Calculated properties

At the LDA level, hexagonal AlB$_{2}$ [P6/mmm, no. 191] (+2.4% uniaxial strain along [11-20]) (remark: doubtful; without LO-TO splitting) shows a highest optical phonon frequency at Γ of 985 cm⁻¹. Experiment gives unstrained AlB2 (hexagonal AlB2-type, P6/mmm) a highest zone-centre phonon of 980 cm⁻¹ (Raman scattering).
According to GGA-PBEsol, rhombohedral Sn$_{3}$ZrS$_{8}$ [R$\bar{3}$m, no. 166] (remark: without LO-TO splitting) has a highest optical phonon frequency at Γ of 323 cm⁻¹.
According to PET-MAD-S 1.6+D3(BJ) (machine-learned potential), hexagonal TeAsCl [P6$_{3}$mc, no. 186] (-1.2% uniaxial strain along [1-100]) (remark: without LO-TO splitting) has a highest optical phonon frequency at Γ of 273 cm⁻¹.
At the WC level, tetragonal CuTiHf [I4mm, no. 107] (remark: without LO-TO splitting) shows a highest optical phonon frequency at Γ of 243 cm⁻¹.